Simulation summary

compound  symmetry  case  functional  remark  result  measured
RbAgS3  C2/c  -  DFT (LDA)  doubtful: it includes the strain energy of another functional's geometry  heat of formation -0.4 eV atom⁻¹  -
(110) full-Heusler Ba2AuSb surface  -  d_slab = 11.5 Å  DFT-PBEsol  -  ionization potential 3.1 eV  -
post-perovskite CaIrO3  -  Sb incorporated on the Ir sublattice, 1 in every 6 substituted  r2SCAN+rVV10  doubtful: it includes the strain energy of another functional's geometry  energy of substitution -2.5 eV  -
TiTaWRu  P4mm  -  mTASK  -  DOS within ~0.2 eV of EF 0.507 states/eV per atom; average Fermi velocity 5.164 10⁵ m/s  -
cinnabar-type HgSe  P3221  Pb substituting for Hg, 1 in 12  r2SCAN+rVV10  -  lattice constant a 4.297 Å; cell length c 9.955 Å; average distance from the dopant site to its 2 nearest neighbors 2.971 Å; change in cell volume per atom 0.461 %  -
SrAg6F8  R-3  neutral Ag vacancy defect, supercell size: 30 atoms  DFT-r2SCAN  -  total spin moment per cell 1 Bohr magnetons; maximum atom-resolved spin moment 0.183 Bohr magnetons  -
ScPdCu  Cmcm  neutral Pd-on-Cu antisite defect, supercell size: 36 atoms  DFT-r2SCAN  -  mean outward displacement of first-shell atoms from the defect site 0.023 Å; displacement d_max of the most displaced host atom 0.083 Å  -
Nb7Pt  R-3m  neutral Nb vacancy (site 2 of 3), 32-atom cell, Pt-rich  DFT-r2SCAN  -  formation energy 2.4 eV  -
HfVO4  P2/c  (010) surface, 5.1 Å film  LDA+SOC  -  magnetic moment 0.2 μB per atom  -
Mo15Si2Sb10  C2/m  far pair  DFT-r2SCAN  -  DOS within ~0.4 eV of EF 0.515 states/eV per atom; binding energy Eb of the defect pair (negative for attraction) -0.119 eV  -
(10-10) Ba2TiMnSe6 surface  P-3m1  d_slab = 18.0 Å  DFT-r2SCAN  not the ground state  magnetic moment 0.3 μB per atom  -
La7In  Fm-3m  neutral In vacancy defect, 32-atom supercell, La-rich conditions  mBEEF  doubtful: it includes the strain energy of another functional's geometry  formation energy 0.6 eV  -
BiI2Br  P1  -  DFT (LDA)  -  bulk modulus K 16 GPa  -
Cu4Ag2Al9  C2  -  PET-OMAD-S (machine-learned potential)  -  volume 15 Å3/atom  -
ScZrRh2  Fm-3m  (110) surface, 6.8 Å film  DFT-PBEsol  -  DOS within ~0.2 eV of EF 0.761 states/eV per atom  -
VSnS2Se2  Pm  2D slab, 1L  DFT-r2SCAN  doubtful: it includes the strain energy of another functional's geometry  heat of formation -0.6 eV atom⁻¹  -
CrIr3Ru2  Amm2  -  DFT-r2SCAN  -  volume 14 Å3/atom  -
TeO3  R-3c  -  vdW-DF2  -  theoretical widest band gap in the vicinity of the Fermi level 0.835 eV; theoretical energy separation between the highest filled and lowest empty states 0.835 eV  optical gap = 3.1 eV (at an unstated temperature, by diffuse reflectance)
BaAu2Bi4  P42/mnm  -  DFT-PBEsol  -  elastic stiffness coefficient c33 79.08 GPa; elastic stiffness coefficient c44 20.63 GPa; Poisson's ratio (Hill) 0.401  -
(010) CoNiGe2 surface  Pmn21  d_slab = 15.9 Å  AM05  -  DOS within ~0.2 eV of EF 0.647 states/eV per atom  -
(100) AlZrTaO6 surface  P42nm  d_slab = 7.0 Å  DFT-HSE06  -  ionization potential 8.7 eV  -
Mg4Sc5Al  P4/mmm  -  DFT-HSE06  doubtful: it includes the strain energy of another functional's geometry  heat of formation -0.1 eV atom⁻¹  -
CaPd3Bi  Imma  neutral Bi-on-Ca antisite defect, 30-atom host supercell, chemical potentials taken from the elemental phases  DFT-PBEsol  -  formation energy 1.4 eV  -
(11-20) Mo3RuCo2Si3 surface  P3m1  d_slab = 3.9 Å  DFT-HSE06  doubtful: it includes the strain energy of another functional's geometry  surface formation energy 2.2 J m-2  -
Cd3Al2GaAs3Se3  Cm  -  DFT-HSE06  -  mh* (harmonic average over directions) 0.223 m_e; CdAlAsSe–CdGaAsSe mixing energy (R3m endmembers as reference) 0.947 meV atom⁻¹  -
LaNi4Zn8  C2/m  Cu incorporated on the Zn sublattice (10-fold site), 1 in every 16 substituted  r2SCAN+SOC  -  DOS within ~0.4 eV of EF 0.527 states/eV per atom  -
Ga2PBi  I-42d  -  DFT-r2SCAN  doubtful: the gap is so narrow that the bands may be crossed or inverted  theoretical Eg (direct) 0.137 eV  -
(100) RhAu3Cu4 surface  C2/m  d_slab = 4.0 Å  PET-MAD-S 1.6 (machine-learned potential)  -  surface formation energy 1.6 J m-2  -
In2Ga2As3Sb  Cm  (010) surface, 4.2 Å film  DFT-r2SCAN  -  average nearest-neighbor distance 2.487 Å; separation of the film's two opposite outermost atomic planes 3.382 Å; separation of the closest pair of atoms 2.396 Å  -
monoclinic Ba2BiSbO6  -  -  MACE-MPA-0 (machine-learned potential)  -  volume 16 Å3/atom  volume = 15.54 Å³/atom (diffraction)
Al4Nb3C6  R-3m  -  DFT-PBEsol  -  DOS within ~0.4 eV of EF 0.250 states/eV per atom  -
(0001) Ni3Au2In2 surface  R-3m  d_slab = 6.7 Å  WC  -  theoretical bandgap energy 0.0 eV  -